crystal & space group & system & expt. & method & remark & result \\
\hline
TiAu4 & I4/m & - & - & DFT (PBE) & doubtful: it includes the strain energy of another functional's geometry & enthalpy of formation -0.28 eV per atom \\
Fe2Co3Pt3 & P-4m2 & - & - & DFT (PBEsol) & - & N(E) within ~0.4 eV of EF 0.960 states/eV per atom; spin polarization around the Fermi energy -37.88 %; largest local magnetic moment (spin contribution) 2.932 μ_B \\
CaMgNi4 & F-43m & Cd substituting for Mg, 1 in 4 & - & DFT (PBEsol) & - & lattice parameter along the a axis 6.912 angstrom; mean dopant–neighbour distance over the 16 closest atoms 2.898 angstrom; relative variation of the volume per atom 0.243 % \\
In4AlGaN6 & Cm & - & - & PET-OMat-S (machine-learned potential) & - & enthalpy of formation -0.26 eV per atom \\
wurtzite indium phosphide & - & Ge_{In} defect, 1 in every 18 substituted & InP (P63mc): band gap = 1.42 eV (nanostructure, 300 K, photoluminescence) & DFT (PBE) & - & calculated max. energy gap near EF 0.234 eV; calculated energy gap between occupied and unoccupied states 0.000 eV \\
A-lanthana & - & (11-20) face, 3.9-Å-thick slab & - & DFT (PBEsol) & - & surface formation energy 0.92 J m-2 \\
MnAu2 & I4/mmm & (001) face, 13.0-Å-thick slab & - & DFT-LDA & - & N(E) within ~0.2 eV of EF 0.506 states/eV per atom; spin polarization around the Fermi energy -41.15 %; largest local magnetic moment (spin contribution) 3.788 μ_B \\
YSc3AlN5 & R3m & neutral N vacancy (site 3 of 5), 30-atom cell, from the pure elements & - & DFT (PBE) & doubtful & formation energy 2.66 eV \\
PbGe3 & Cmcm & - & - & DFT-LDA & - & enthalpy of formation 0.16 eV per atom \\
molybdenum monocarbide (MoC) & P63/mmc & (10-10) face, 7.5-Å-thick slab & - & PET-OMat-S (machine-learned potential) & - & surface formation energy 2.15 J m-2 \\
manganese (Mn) & Fm-3m & (111) face, 10.1-Å-thick slab & - & DFT (PBE) & doubtful & avg. NN distance rNN 2.403 angstrom; slab thickness between the outermost nuclei 7.948 angstrom; separation of the closest pair of atoms 2.385 angstrom \\
PbAl2SnO6 & R3 & neutral Al vacancy (site 2 of 2), 40-atom cell & - & r2SCAN meta-GGA & - & M_tot per cell 1 μ_B; largest local magnetic moment (spin contribution) 0.080 μ_B \\
ZrNb2CN2 & I4/mmm & (001) surface, 20.0 Å film & - & DFT (PBEsol) & - & N(E) within ~0.2 eV of EF 0.347 states/eV per atom \\
SnGe & Iba2 & - & - & rSCAN & - & N(E) within ~0.4 eV of EF 0.201 states/eV per atom \\
Ba2ZrTiO6 & P4/mmm & - & - & DFT (PBE) & - & lattice parameter along the a axis 5.823 angstrom; c-axis length 4.154 angstrom; calculated density 6.010 g/cm3; avg. NN distance rNN 2.203 angstrom; mean bond length at the Ti site for 6-fold coordination 2.022 angstrom \\
HfZrC2 & R-3m & neutral V_{C} defect (next to 6 Zr), 32-atom host supercell & - & DFT (PBEsol) & - & N(E) within ~0.4 eV of EF 0.204 states/eV per atom \\
GeSi2N4 & I-42d & O_{N} defect, 1 in every 16 substituted & - & DFT (PBE) & - & calculated max. energy gap near EF 1.270 eV; calculated energy gap between occupied and unoccupied states 0.121 eV \\
Pb3S2Se & I4/mmm & P substituting for S, 1 in 10 & - & DFT (PBEsol) & - & substitution energy 1.78 eV \\
InGaSe2 & P3m1 & 2D sheet, 1L & - & HSE06+D3(BJ) & - & calculated energy band gap 2.46 eV \\
Ga4ScAlN6 & Cm & - & - & r2SCAN+D3(BJ) & - & calculated max. energy gap near EF 2.901 eV; calculated energy gap between occupied and unoccupied states 2.901 eV \\
CuPt-ordered InAlP2 & - & (11-20) face, 6.1-Å-thick slab & - & DFT (PBEsol) & - & CBM depth below vacuum 4.86 eV \\
monoclinic zirconium dioxide & - & (010) face, 10.5-Å-thick slab & bulk ZrO2 (P21/c): band gap = 5.5 eV & HSE06@PBE & - & calculated energy band gap 3.52 eV \\
Ag3CuNi2Sn2 & Amm2 & neutral V_{Ag} defect (next to 4 Ag, 4 Ni and 4 Sn), 32-atom host supercell & - & DFT (PBE) & - & N(E) within ~0.4 eV of EF 0.515 states/eV per atom \\
CuAgIn2Se4 & I-4 & - & - & DFT-LDA & - & Debye characteristic temperature from elastic data 207.5 K \\